| compound | symmetry | case | expt. | functional | remark | result |
|---|---|---|---|---|---|---|
| Ta-Co compound TaCo | Pm-3m, no. 221 | ε_biax = -2% in the (001) plane | - | r2SCAN+SOC | not the ground state | density of states within about 0.2 eV of the Fermi level 0.375 states/eV per atom; largest spin moment on one atom 1.634 μB; largest orbital moment on one atom, in size 0.089 μB |
| Cs4TiO4 (cesium orthotitanate) | C2/m, no. 12 | - | - | MACE-MPA-0 (machine-learned potential) | doubtful: it relaxed to a cell whose proportions differ from the given one's by over 8% | formation energy -1.76 eV per atom |
| W2TaS2Se4 | P3m1, no. 156 | - | - | DFT (r2SCAN) | doubtful: it includes the strain energy of another functional's geometry | formation energy -0.81 eV per atom |
| ZnSnO3 | R-3c | - | - | rigid-ion Morse (force field) | - | volume 11.4 Å³ per atom |
| strontium copper antimonide SrCuSb | P4/nmm, no. 129 | - | - | DFT-PBEsol | - | formation energy -0.64 eV per atom |
| Mg4SSe2Te | Aem2, no. 39 | - | - | BLYP | - | onset of strong absorption (10 per μm) 3.691 eV; reflectance at 589 nm 17.65 %; refractive index at 589 nm 2.449; extinction coefficient at 589 nm 0.034; refractive index at 193 nm 1.904; extinction coefficient at 193 nm 1.742 |
| C6H6BFO2 | P21/c | -1% biaxial strain in the (010) plane | - | RS-DDH | - | calculated band gap 6.52 eV |
| silver manganese iodide Ag2MnI6 | Fm-3m, no. 225 | - | - | SevenNet-l3i5 (machine-learned potential) | - | volume 32.9 Å³ per atom |
| SnB2MoO6 | R-3, no. 148 | - | - | MACE-MPA-0 (machine-learned potential) | without LO-TO splitting | highest zone-center phonon 1051 cm⁻¹ |
| Co-Pt-Ni compound Co5Pt2Ni | R3m, no. 160 | - | - | DFT (r2SCAN) | - | magnetic moment 1.33 μB per atom |
| Mn-Fe-Ga compound MnFe2Ga | P4/mmm, no. 123 | - | - | HISS | - | density of states within about 0.2 eV of the Fermi level 0.277 states/eV per atom; spin polarisation near the Fermi level -6.18 %; largest spin moment on one atom 4.082 μB |
| sodium platinum oxide Na2PtO3 | C2/m, no. 12 | - | - | QSGW | - | calculated smallest direct gap 4.453 eV |
| FeSbO4 (iron(III) antimonate) | I4_1md, no. 109 | magnetic moments reversed on every other (001) plane | - | SCAN | doubtful: it includes the strain energy of another functional's geometry | energy relative to the ferromagnetic start -459.3 meV per Fe atom |
| In4SbAs3Ge4S4 | R3m, no. 160 | - | - | DFT (LDA) | - | density of states within about 0.4 eV of the Fermi level 0.070 states/eV per atom |
| Ti-Nb compound TiNb11 | Cmmm, no. 65 | - | - | DFT-PBEsol | - | volume 17.4 Å³ per atom |
| C2H12N12O4 | C2/c | at 4 GPa | C2H12N12O4 (C2/c) at ambient pressure: volume = 9.21 Å³/atom (173 K, diffraction) | r2SCAN+D3(BJ) | - | volume 8.0 Å³ per atom |